Computed values

* ReSbBr in P-6m2, No. 187: optB88-vdW DOS within ~0.2 eV of EF 1.013 states/eV per atom, spin polarisation of the electronic states near the Fermi level 17.96 %, highest spin magnetic moment among all atomic sites 0.803 μB
* tantalum tungsten selenide TaWSe4, 2D sheet, on the lattice of TaWS4: GGA-PBEsol DOS within ~0.2 eV of EF 0.663 states/eV per atom
* indium sodium oxide InNaO in P4/mmm, No. 123, +2% biaxial strain in the (001) plane: GGA-PBE DOS within ~0.2 eV of EF 0.216 states/eV per atom, mean magnitude of the group velocity on the Fermi surface 5.702 10⁵ m/s
* RuO2 in P42/mnm, +2.4% biaxial strain in the (001) plane: GGA-PBEsol DOS within ~0.2 eV of EF 0.695 states/eV per atom, total energy per atom referenced to zero strain 14.37 meV per atom, average of the two in-plane principal stresses (tension taken as positive) 8.858 GPa
* H-phase Ti2CS, at 4 GPa: GGA-PBE DOS within ~0.2 eV of EF 0.258 states/eV per atom
* chromium telluride Cr2Te3 in R-3, No. 148: r²SCAN DOS within ~0.2 eV of EF 0.206 states/eV per atom, spin polarisation of the electronic states near the Fermi level 55.18 %, highest spin magnetic moment among all atomic sites 3.186 μB; vs lab value: Cr2Te3 (P-31c): ordered moment 2.78 μB (for Cr, the largest of three Cr sites, by neutron scattering, on a single crystal)
* WP2 in C2/m, at 3 GPa: GGA-PBE DOS within ~0.2 eV of EF 0.283 states/eV per atom
* niobium molybdenum nitride NbMo3N4 in P2/m, No. 10, on the lattice of HfMo3N4: r²SCAN DOS within ~0.2 eV of EF 0.475 states/eV per atom
* TaMoCo4 in F-43m: WC DOS within ~0.2 eV of EF 1.720 states/eV per atom
* titanium zirconium hafnium silicide TiZr2HfSi4 in Pmm2, No. 25: GGA-PBEsol DOS within ~0.2 eV of EF 0.407 states/eV per atom
* europium titanium oxide EuTiO3 in Pm-3m, No. 221, on the lattice of LaTiO3: GGA-PBEsol (remark: doubtful) DOS within ~0.2 eV of EF 0.770 states/eV per atom, spin polarisation of the electronic states near the Fermi level 74.01 %
* W2Al3 in Fmmm: GGA-PBE DOS within ~0.2 eV of EF 0.479 states/eV per atom
* lanthanum scandium silicide La2Sc2Si3 in P-6m2, No. 187, at 1.5 GPa: LDA DOS within ~0.2 eV of EF 1.108 states/eV per atom
* hafnium vanadium tungsten carbide Hf3VWC5 in R3m, No. 160: r²SCAN DOS within ~0.2 eV of EF 0.312 states/eV per atom
* Pt in Fm-3m, at 10 GPa: rSCAN DOS within ~0.2 eV of EF 1.684 states/eV per atom, mean magnitude of the group velocity on the Fermi surface 4.396 10⁵ m/s
* barium zirconium niobium oxide Ba2ZrNbO6 in Fm-3m, No. 225: GGA-PBE DOS within ~0.2 eV of EF 0.223 states/eV per atom, arithmetic mean of the Voigt and Reuss shear moduli 86.32 GPa, Hill-averaged Young's modulus 219.2 GPa, total energy with respect to the P4/mmm structure -2.72 meV per atom, polycrystalline Poisson's ratio ν (Hill average) 0.270, longitudinal wave speed cL in a polycrystal 6.574 km/s